First-principles data

Calculations on wurtzite magnesium telluride (-1.5% biaxial strain in the (0001) plane) with PET-OMAD-S+D3(BJ) (machine-learned potential) (remark: without LO-TO splitting) yield a highest Γ-point phonon frequency of 282 cm^-1.

Calculations on Sn2Ge3C (space group P3m1) with MACE-MPA-0 (machine-learned potential) yield a Voigt–Reuss–Hill shear modulus of 22.86 GPa, a VRH Young's modulus of 61.05 GPa, a C11 of 88.61 GPa, a C12 of 47.79 GPa, a C13 of 41.32 GPa and a C33 of 121.8 GPa.

With PBEsol, we obtain for tin(IV) sulfide (SnS2) (space group I-42d) a κl,avg (300 K) of 1.297 W m⁻¹ K⁻¹, a basal-plane (⊥ c) lattice thermal conductivity at room temperature of 1.025 W m⁻¹ K⁻¹, a lattice thermal conductivity parallel to c (300 K) of 1.839 W m⁻¹ K⁻¹ and an isotopically pure lattice thermal conductivity κ_pure at room temperature, averaged over x, y and z of 1.308 W m⁻¹ K⁻¹. Experimentally, SnS2 (P-3m1) has a thermal conductivity of 3.45 W/(m K) (nanostructure, 16 nm, in the basal plane, 295 K, microfabricated thermoelectric measurement platform).

With r2SCAN, we obtain for InZnAg (space group F-43m) a DOS near EF (about ±0.2 eV) of 0.335 states/eV per atom, an average vF of 13.02 10⁵ m/s, a Drude plasma energy ħω_p averaged over directions of 8.554 eV and a ρ0λ averaged over transport directions of 9.060 10⁻¹⁶ Ω m².

With SevenNet-l3i5 (machine-learned potential), we obtain for ordered Ba0.25Sr1.75Au (space group P3m1) a transverse elastic wave velocity in the polycrystal of 1.325 km s⁻¹ and a Debye temperature derived from elastic moduli of 124.3 K.

Calculations on Pd3PtSr2 (space group R-3m) with SCAN+rVV10 yield a DOS near EF (about ±0.2 eV) of 0.500 states/eV per atom.

With HSE03, we obtain for Al5N2P3 (space group R3m) a C13 of 60.74 GPa, a C33 of 269.1 GPa, a C44 of 50.94 GPa, an isotropic Poisson ratio (VRH) of 0.277, a Vickers hardness HV from an empirical formula of 8.896 GPa and a longitudinal acoustic velocity (polycrystalline average) of 8.505 km s⁻¹.

With PBEsol, we obtain for zinc-blende GaN (space group F-43m) (+4.5% shear strain between [110] and [001]) a lowest q = 0 optical phonon frequency ν_opt (minus sign if imaginary) of 519.8 cm^-1, an ε∞ (isotropic average) of 5.982 and a static refractive index n(0) averaged over directions of 2.446. Measurements on unstrained GaN (zinc blende, F-43m) find an electronic permittivity of 5.35 (single crystal, 300 K). Measurements on unstrained GaN (zincblende, F-43m) find a refractive index of 2.5 (at 413 nm).